DFT results

At the r2SCAN meta-GGA level, MgWN₂ in P6₃/mmc shows a lattice parameter a of 2.913 Å, a c lattice constant of 10.56 Å, a volumetric mass density of 10.10 g/cm^3, an average nearest-neighbour interatomic distance of 2.133 Å and an average bond length from Mg to its 6 closest atoms of 2.149 Å. As measured, it has a = 2.911, c = 10.586 Å (laboratory powder XRD).
According to r²SCAN+rVV10, PtPdS₄ in P2₁/c has a lattice parameter a of 7.791 Å, a lattice parameter b of 5.450 Å and a c lattice constant of 5.538 Å.
According to r2SCAN meta-GGA, Cl substituting for S in Cu2InAlSSe3 in P1 (1 in 4) has a lattice parameter a of 5.631 Å, a lattice parameter b of 5.666 Å, a c lattice constant of 6.970 Å, an average of the 4 shortest interatomic distances from the doping site of 2.744 Å and a lattice volume change on a per-atom basis of 2.318 %.
According to r²SCAN+rVV10, phosphorus replacing selenium (site 3 of 3) in ZrMoSe₃Te in P3m1 (1 in every 12 substituted) has a lattice parameter a of 3.507 Å, a c lattice constant of 13.46 Å, an average of the 3 shortest interatomic distances from the doping site of 2.488 Å and a lattice volume change on a per-atom basis of -0.591 %.
At the r2SCAN meta-GGA level, MgRh₂ in Fd3̄m shows a lattice parameter a of 7.237 Å.
At the r2SCAN meta-GGA level, gallium replacing gold in Au₂Pd₃Sn₂ in C2/m (1 in every 8 substituted) shows a lattice parameter a of 8.991 Å, a lattice parameter b of 4.143 Å, a c lattice constant of 6.761 Å, an average of the 12 shortest interatomic distances from the doping site of 2.953 Å and a lattice volume change on a per-atom basis of 0.678 %.
According to r2SCAN meta-GGA, IrO₂ in P4₂/mnm has a lattice parameter a of 4.507 Å and a c lattice constant of 3.178 Å. In experiments on it, a = 4.49, c = 3.14 Å (rutile).
At the r2SCAN meta-GGA level, Ga₃AlP₂As₂ in Amm2 shows a lattice parameter a of 3.936 Å, a lattice parameter b of 7.865 Å and a c lattice constant of 11.12 Å.
At the GGA-PBEsol level, Rb3AlF6 in I4/m shows a lattice parameter a of 6.196 Å and a c lattice constant of 8.979 Å.
At the r2SCAN meta-GGA level, silicon replacing gallium (site 1 of 3) in Sr₂PtPd₃Ga₄ in P4̄m2 (1 in every 16 substituted) shows a lattice parameter a of 4.423 Å, a c lattice constant of 10.13 Å, an average of the 4 shortest interatomic distances from the doping site of 2.474 Å and a lattice volume change on a per-atom basis of -0.428 %.
According to r2SCAN meta-GGA, chalcopyrite CdSnAs2 in I-42d has a lattice parameter a of 6.158 Å and a c lattice constant of 12.00 Å. In experiments on it, a = 6.092 Å (chalcopyrite, X-ray diffraction).
According to r2SCAN meta-GGA, arsenic replacing gallium in Nb₂GaC MAX phase in P6₃/mmc (1 in every 8 substituted) has a lattice parameter a of 3.165 Å, a c lattice constant of 13.32 Å, an average of the 12 shortest interatomic distances from the doping site of 2.963 Å and a lattice volume change on a per-atom basis of -0.094 %.
At the r2SCAN meta-GGA level, HfMoFe₄ in F4̄3m shows a lattice parameter a of 6.919 Å.
At the GGA-PBEsol level, Ag₃PtF₇ in Cm shows a lattice parameter a of 8.629 Å, a lattice parameter b of 7.256 Å and a c lattice constant of 5.977 Å.
At the r2SCAN meta-GGA level, In₈PAs₃Sb₄ in Pmm2 shows a lattice parameter a of 4.467 Å, a lattice parameter b of 4.468 Å and a c lattice constant of 25.16 Å.
At the HSE06 hybrid DFT level, Mg₂ZrO₄ in C2/m shows a lattice parameter a of 10.96 Å, a lattice parameter b of 3.326 Å, a c lattice constant of 5.140 Å, a volumetric mass density of 3.763 g/cm^3, an average nearest-neighbour interatomic distance of 1.982 Å and a conventional-cell β of 106.3 degrees.
According to r2SCAN meta-GGA, zinc replacing mercury in MgCdHg₂Te₄ in I4̄2m (1 in every 8 substituted) has a lattice parameter a of 6.523 Å, a c lattice constant of 12.98 Å, an average of the 4 shortest interatomic distances from the doping site of 2.679 Å and a lattice volume change on a per-atom basis of -1.340 %.
According to r2SCAN meta-GGA, KBr3 in R-3m has a lattice parameter a of 5.285 Å and a c lattice constant of 23.36 Å.
According to GGA-PBEsol, RuCo₂Al₃ in P4/mmm has a lattice parameter a of 2.883 Å, a c lattice constant of 8.633 Å, a volumetric mass density of 6.942 g/cm^3, an average nearest-neighbour interatomic distance of 2.483 Å and a smallest interatomic separation of 2.463 Å.
At the GGA-PBEsol level, Ga substituting for B in Mg2BeRh5B2 in P4/mbm (1 in 8) shows a lattice parameter a of 9.173 Å, a c lattice constant of 2.889 Å, an average of the 6 shortest interatomic distances from the doping site of 2.346 Å and a lattice volume change on a per-atom basis of 2.654 %.
At the r2SCAN meta-GGA level, Pd substituting for Au in Zr2AuAl2 in C2/m (16.7% Pd) shows a lattice parameter a of 10.29 Å, a lattice parameter b of 4.203 Å, a c lattice constant of 9.884 Å, an average of the 4 shortest interatomic distances from the doping site of 2.496 Å and a lattice volume change on a per-atom basis of -0.398 %.
According to r²SCAN+D3(BJ), antimony replacing selenium (site 2 of 4) in SiSe₂ in P2₁/c (1 in every 16 substituted) has a lattice parameter a of 6.457 Å, a lattice parameter b of 16.92 Å, a c lattice constant of 6.183 Å, an average of the 2 shortest interatomic distances from the doping site of 2.567 Å and a lattice volume change on a per-atom basis of 2.032 %.
According to r2SCAN meta-GGA, boron replacing carbon (site 1 of 4) in SnSi₅C₄Ge₂ in Pmm2 (1 in every 16 substituted) has a lattice parameter a of 3.411 Å, a lattice parameter b of 3.406 Å, a c lattice constant of 14.88 Å, an average of the 4 shortest interatomic distances from the doping site of 2.021 Å and a lattice volume change on a per-atom basis of 0.780 %.
According to r²SCAN+rVV10, Cu substituting for S in SO3 in P21/c (12.5% Cu) has a lattice parameter a of 5.854 Å, a lattice parameter b of 4.153 Å, a c lattice constant of 8.985 Å, an average of the 2 shortest interatomic distances from the doping site of 1.707 Å and a lattice volume change on a per-atom basis of 0.423 %.
According to r2SCAN meta-GGA, chalcopyrite CuInTe₂ has a lattice parameter a of 6.237 Å and a c lattice constant of 12.46 Å. Measurements on it find a = 6.179, c = 12.36 Å (tetragonal).
At the HSE06 hybrid DFT level, antimony replacing sulfur in Rb₂Zn₃S₄ in Ibam (1 in every 16 substituted) shows a lattice parameter a of 5.840 Å, a lattice parameter b of 11.25 Å, a c lattice constant of 13.79 Å, an average of the 3 shortest interatomic distances from the doping site of 2.676 Å and a lattice volume change on a per-atom basis of 2.431 %.
According to r2SCAN meta-GGA, HfTi₅AlC₃ in R3m has a lattice parameter a of 3.067 Å and a c lattice constant of 50.52 Å.
According to r2SCAN meta-GGA, platinum replacing aluminum in Ta₂AlC MAX phase in P6₃/mmc (1 in every 8 substituted) has a lattice parameter a of 3.080 Å, a c lattice constant of 13.95 Å, an average of the 12 shortest interatomic distances from the doping site of 2.970 Å and a lattice volume change on a per-atom basis of 0.277 %.
According to r2SCAN meta-GGA, MgAgCl3 in R-3 has a lattice parameter a of 6.522 Å, a c lattice constant of 18.18 Å, a volumetric mass density of 3.549 g/cm^3, an average nearest-neighbour interatomic distance of 2.527 Å and a smallest interatomic separation of 2.500 Å.
According to r2SCAN meta-GGA, Hg₂Ge₂PAs₃ in C2 has a lattice parameter a of 12.66 Å, a lattice parameter b of 5.928 Å, a c lattice constant of 5.898 Å and a conventional-cell β of 117.1 degrees.
At the HSE06 hybrid DFT level, nitrogen replacing oxygen (2-fold site) in SrH₂PbO₂Br₂ in Cm (1 in every 16 substituted) shows a lattice parameter a of 11.63 Å, a lattice parameter b of 4.090 Å, a c lattice constant of 7.578 Å, an avg. dopant–NN distance of 1.023 Å and a lattice volume change on a per-atom basis of 0.121 %.
According to r2SCAN meta-GGA, NbSe₄ in C2/c has a lattice parameter a of 8.423 Å, a lattice parameter b of 8.424 Å and a c lattice constant of 6.448 Å.